First-principles data

Within HSE, CdNiF5 (C2/c) is found to have a lowering of the HSE06 energy gap when all spins are set parallel of 0.80 eV and a HSE06 energy gap of the FM spin configuration of 2.11 eV. K5AlTe4 (#59) was studied in r²SCAN+rVV10, where its density equals 2.76 g/cm3, its energy relative to competing phases equals 71 meV/atom and its cohesive energy equals 2.91 eV atom⁻¹. B3 AgBr was studied in r²SCAN+rVV10, where its density equals 5.25 g/cm3 and its cohesive energy equals 2.68 eV atom⁻¹. Experiment gives AgBr (Fm-3m) a cohesive energy of 496.8 kJ/mol (298 K). Experiment gives AgBr (face centered cubic, Fm-3m) a density of 6.47 g/cm³. Within GGA-PBE, Gd2ScAs2 (#127) is found to have a volume of 23.4 Å^3/atom. Within HSEsol, CsIO2F2 (#29) is found to have a computed energy gap of 5.71 eV. When CsIO2F2 (Pca21) is measured, the band gap is 4.5 eV (powder). K2CoFeO4 (I-4) was studied in r²SCAN, where its computed energy gap equals 0.20 eV. Within the RPA on formation and cohesion (on PBEsol's orbitals), LiSrAlF6 (#163) is found to have an energy of formation from the elements within the RPA of -3.78 eV atom⁻¹ and a RPA cohesive energy of 4.86 eV atom⁻¹. SnTa2O6 (C2/c) (gap: G0W0, wavelength: 589, thickness: 500) was studied in an independent-particle absorption spectrum (r²SCAN+rVV10, shifted to G0W0's gap), where its computed absorption onset relative to the band gap equals 0.10 eV, its real part of the complex refractive index at 589 nm equals 2.31 and its Δn(589 nm) equals 0.158. In the lab, SnTa2O6 (C2/c) shows a refractive index of 2.418 (at 589 nm, middle principal value). Within diffusion Monte Carlo on cohesion (with LDA's fixed nodes, against r²SCAN), alpha-TeO2 (P41212) is found to have a ΔE_coh (DMC − DFT) of -0.20 eV atom⁻¹. MnScO(AsO4) (C2/c) was studied in r²SCAN+U, where its density equals 4.04 g/cm3 and its energy relative to competing phases equals 28 meV/atom. SeOBr2 (P21) was studied in r²SCAN+D4, where its magnetic moment per atom equals 0.00 μ_B/atom. Lu4Cd3O9 (#12) was studied in r²SCAN, where its magnetic moment per atom equals 0.00 μ_B/atom. Within r²SCAN, PbCdOCl2 (#12) is found to have a ΔE_f of -1.39 eV atom⁻¹. CeNiZn (#189) was studied in r²SCAN, where its maximum on-site magnetic moment equals 0.37 μ_B, its spontaneous magnetization equals 0.09 T, its Fermi-level spin polarization magnitude equals 20 % and its E(lowest non-FM order) − E(FM) equals 4 meV per magnetic atom. Within r²SCAN, LiMn2PdN (#123) is found to have a magnetic moment per atom of 0.00 μ_B/atom. LiTaO2 (P63/mmc) was studied in r²SCAN, where its ΔE_f equals -2.59 eV atom⁻¹. Within r²SCAN, NaAg2TaO4 (#13) is found to have a density of 7.00 g/cm3, an energy relative to competing phases of 28 meV/atom and a cohesive energy of 5.11 eV atom⁻¹. Within HSE, Pb2Bi2Se5 (P-3m1) is found to have a computed min. direct gap of 0.92 eV. Within GGA-PBE, Tm2Pt2Sn (#127) is found to have a density of 13.07 g/cm3, an energy relative to competing phases of 25 meV/atom and a Fermi-level density of states of 0.47 per eV per atom. CuHgSeI (#156) was studied in r²SCAN+rVV10, where its computed min. direct gap equals 0.71 eV. KV3O5 (P-1) was studied in r²SCAN+U, where its ΔE_f equals -2.39 eV atom⁻¹. TlTaF6 (#148) was studied in r²SCAN, where its density equals 6.37 g/cm3 and its cohesive energy equals 5.12 eV atom⁻¹. Within r²SCAN, RbCaH3 (#221) is found to have a density of 2.32 g/cm3, an energy relative to competing phases of 9 meV/atom and a cohesive energy of 2.46 eV atom⁻¹. KLaTi2O6 (#123) was studied in r²SCAN+rVV10, where its magnetic moment per atom equals 0.00 μ_B/atom.